1. ZnO [P3m1]: LDA hole effective mass m<sub>h</sub>* harmonically averaged over directions 0.412 m0 [experimental value: ZnO (wurtzite, P63mc): hole mass = 0.59 m_e (single value)]
2. post-perovskite MgGeO<sub>3</sub>, -0.5% (001) biaxial strain: MN15 theoretical minimum direct band gap 7.239 eV [experimental value: unstrained MgGeO3 (Pbca): optical gap = 5.68 eV (polycrystal, 295 K, diffuse reflectance)]
3. Ag<sub>6</sub>CaGe<sub>2</sub> [P4/mmm]: LDA mean density of states in a window of roughly ±0.2 eV centred on E<sub>F</sub> 0.297 states/eV per atom
4. Hf<sub>2</sub>ZnSnO<sub>6</sub> [R3]: r²SCAN+rVV10 atomic volume 15.7 Å^3/atom
5. Li3In2 [R-3m]: r2SCAN atomic volume 18.8 Å^3/atom [experimental value: volume = 19.18 Å³/atom (diffraction)]
6. Fe2CoNi4 [Imm2], on the lattice of Fe2PtNi4: PBEsol magnetic moment per atom 1.38 μB per atom
7. Co<sub>2</sub>ReSi [Fm-3m], fixed MnCo<sub>2</sub>Si cell: WC magnetic moment per atom 0.31 μB per atom
8. Zn<sub>2</sub>Au<sub>3</sub>Cu<sub>3</sub>Ba<sub>8</sub> [P1]: r²SCAN+D3(BJ)-ATM E<sub>form</sub> -0.31 eV/atom